DFT results

Calculations on CaSrHf2O6 [P4/mmm] (at 3 GPa) with PET-OMat-S (machine-learned potential) yield a shear modulus (Hill average) of 93.32 GPa, a Young's modulus (Hill average) of 238.1 GPa, an elastic constant C11 of 370.1 GPa, an elastic constant C12 of 81.40 GPa, an elastic constant C13 of 79.37 GPa and an elastic constant C33 of 372.3 GPa.
Calculations on fluorite-type PtAl2 with GGA-PBE (remark: without LO-TO splitting) yield a highest zone-center phonon of 283 cm⁻¹.
Calculations on Li2AgSb [F-43m] with r²SCAN yield a lattice constant a of 6.601 Å, a density of 5.623 g/cm³ and a mean distance to the nearest neighbour of 2.858 Å. Experiment gives Li2AgSb (F-43m) a = 6.583 Å (diffraction).
With PET-OMat-S (machine-learned potential), we obtain for Ge6SSe3Te2 [C2/m] a volume of 24.1 Å³ per atom.
Calculations on Ru4IrCu3Al6 [Amm2] (shear strain of +1.5% between the [001] and [010] directions) with r²SCAN yield a mean distance to the nearest neighbour of 2.523 Å, a shortest distance from Al to its first shell of neighbours of 2.444 Å and a longest distance from Al to its first shell of neighbours of 3.237 Å.
With GGA-PBEsol, we obtain for Fe3Co4Pt [Cmmm] a formation energy of -0.02 eV per atom.
With LDA, we obtain for fcc Ir a bulk modulus of 406 GPa. As measured, it has a bulk modulus of 355 GPa (fcc, 300 K).
Calculations on VPtS4 [P-3m1] with LDA yield a density of states within about 0.2 eV of the Fermi level of 0.387 states/eV per atom, a spin polarisation near the Fermi level of 48.86 % and a largest spin moment on one atom of 1.005 μB.
With GGA-PBEsol, we obtain for Ge2BiSbS5 [Cm] a volume of 23.1 Å³ per atom.
Calculations on rutile SnO2 [P42/mnm] (biaxially strained by +3.6% in the (001) plane) with GGA-PBEsol yield a lattice constant a of 4.944 Å, a lattice constant c of 3.146 Å, a density of 6.508 g/cm³, a mean distance to the nearest neighbour of 2.072 Å, a shortest distance from O to its first shell of neighbours of 2.072 Å and a longest distance from O to its first shell of neighbours of 2.148 Å. Experimentally, unstrained SnO2 (cassiterite, P42/mnm) has a density of 6.95 g/cm³ (single crystal). Experimentally, unstrained SnO2 (rutile (cassiterite), P42/mnm) has a = 4.738 Å (ceramic, X-ray diffraction).
Calculations on zincblende ScN [F-43m] with HSE yield a calculated band gap of 3.64 eV. As measured, ScN (Fm-3m) has a band gap of 0.9 eV.
With GGA-PBE, we obtain for RuFe2Ni [P4/mmm] (remark: doubtful) a formation energy of 0.14 eV per atom.
Calculations on ordered InSe0.75S0.25 [Pm-3m] (-1.5% uniaxial deformation along [111]) with PET-OMat-S (machine-learned potential) (remark: without LO-TO splitting) yield a highest zone-center phonon of 134 cm⁻¹.
With r²SCAN, we obtain for CsCl-type CsI [Pm-3m] (under an applied pressure of 4.5 GPa) a volume of 39.7 Å³ per atom. Measurements on CsI (Pm-3m) at ambient pressure find a volume of 47.62 Å³/atom (diffraction).
With PET-MAD-S 1.6 (machine-learned potential), we obtain for ordered Sn0.5Ge0.5 [P63/mmc] (under an applied pressure of 6 GPa) a volume of 22.3 Å³ per atom.
Calculations on Ba2TiSnO6 [Pmm2] (+0.75% biaxial strain in the (001) plane) with MACE-MPA-0 (machine-learned potential) yield a volume of 14.1 Å³ per atom.
Calculations on CdSiSe2 [P-6m2] with LDA (VWN) (remark: doubtful) yield a density of states within about 0.2 eV of the Fermi level of 0.084 states/eV per atom.
Calculations on BaPb3Al2Nb2O12 [I4mm] with RPBE (remark: doubtful) yield an electron effective mass of 0.43 electron masses.
Calculations on MnO [P42/mmc] (fixed CuO cell) with RPBE+U yield a calculated band gap of 0.00 eV. Measurements on unstrained MnO (Fm-3m) find a band gap of 3.7 eV.
With GGA-PBE, we obtain for Ni9Al3C [P4/mmm] a volume of 11.0 Å³ per atom.
Calculations on CsCl-type MnZn (biaxially strained by -2.4% in the (001) plane) with GGA-PBE yield a density of states within about 0.4 eV of the Fermi level of 0.618 states/eV per atom, a largest spin moment on one atom of 3.366 μB, an energy relative to the unstrained cell of -0.036 meV/atom and a mean in-plane stress, positive in tension of 0.082 GPa. In experiments on unstrained Mn0.50Zn0.50 (alloy, β1, CsCl type, Pm-3m), the ordered moment is 3.4 μB (for Mn, canted, total Mn moment, neutron diffraction).
With GGA-PBEsol, we obtain for L12 Ni3Mn [Pm-3m] ((111) biaxial strain, ε∥ = +1%, ε⊥ = 0) a magnetic moment of 1.15 μB per atom. Measurements on unstrained Ni3Mn (Cu3Au type, Pm-3m) find a saturation moment per atom of 1.1 μB (0 K, ordered).
Calculations on V5MoN6 [P-6m2] with PET-OMat-S (machine-learned potential) yield a shear modulus (Hill average) of 236.6 GPa, a Young's modulus (Hill average) of 579.6 GPa, an elastic constant C11 of 652.5 GPa, an elastic constant C12 of 172.6 GPa, an elastic constant C13 of 170.4 GPa and an elastic constant C33 of 846.5 GPa.
Calculations on Nb3CB2 [Amm2] with optB88-vdW yield a formation energy of -0.34 eV per atom.